Computed values

At the DFT-PBEsol level, MgNiH2 (P4/mmm) (+1% biaxial strain in the (001) plane) (remark: doubtful) shows a strain normal to the (001) plane of -0.892 %. At the WC level, SnGeTe2 (P4/nmm) (remark: doubtful: it includes the strain energy of another functional's geometry) shows an energy of formation of 0.06 eV/atom. According to PET-OMat-S (machine-learned potential), CrTi6C4Zr (P-6m2) has a lowest optical phonon at the zone centre (negative if imaginary) of 18.43 cm⁻¹. At the hybrid DFT (HSE06) level, SnGeC14 (P-4m2) (+0.5% biaxial strain in the (001) plane) shows a calculated smallest direct gap of 2.862 eV. According to r2SCAN+D3(BJ), Hf3SSe5 (R3) (+1% biaxial strain in the (0001) plane) has a mean electron mass of 0.55 m_e. At the DFT-PBEsol level, CuFeV2O7 (C2) (+1.6% biaxial strain in the (010) plane) shows a lattice constant a of 6.458 Å, a lattice constant b of 8.159 Å, a lattice constant c of 5.100 Å, a density of 4.252 g/cm³, a mean distance to the nearest neighbour of 1.768 Å and a shortest distance from Fe to its first shell of neighbours of 1.943 Å. At the DFT-PBEsol level, ScInSi2O7 (C2) (+2.25% shear strain between [010] and [001]) shows a mean distance to the nearest neighbour of 1.718 Å, a shortest distance from O to its first shell of neighbours of 1.621 Å and a longest distance from O to its first shell of neighbours of 1.649 Å. At the DFT-PBE level, CaZrO3 (Cm) (-2.4% biaxial strain in the (010) plane) shows an energy relative to the unstrained cell of 8.138 meV/atom and a mean in-plane stress, positive in tension of -4.369 GPa. According to DFT-PBE, AlNi (R-3m) (remark: doubtful: it includes the strain energy of another functional's geometry) has an energy of formation of -0.40 eV/atom. In the lab, AlNi (Pm-3m) shows a formation enthalpy of -133 kJ/mol (give or take 0.018, at room temperature, by solution calorimetry). According to DFT-PBE, Hf4Sn2SiGeO16 (Pmmm) (-0.5% uniaxial strain along [010]) has a volume of 11.8 Å³/atom. According to DFT (r2SCAN), In3Te2S (I4/mmm) (at 1.5 GPa) has a change in volume of -2.856 %. According to rev-vdW-DF2, BaSrTi2O6 (P4/mmm) (at 1.5 GPa) (remark: doubtful) has a hole mass (harmonic mean over directions) of 1.165 m_e. At the DFT (LDA) level, CuZr2 (I4/mmm) shows a density of states within about 0.2 eV of the Fermi level of 0.617 states/eV per atom and a mean Fermi velocity of 4.024 10⁵ m/s. According to DFT-PBE, PtCu2Al (P2/m) has a density of 10.65 g/cm³, a mean distance to the nearest neighbour of 2.612 Å, a lattice constant a of 4.402 Å, a lattice constant b of 2.813 Å, a lattice constant c of 4.605 Å and a β of the conventional cell of 107.3 °. At the DFT-PBEsol level, MgAlSe2I (P2/m) shows a volume of 27.0 Å³/atom. According to PBE+U, Y2FeSbO7 (Imma) has a calculated gap between filled and empty bands at the mesh's k-points, which can be wider than the band gap (0 if under 0.1 eV) of 2.32 eV.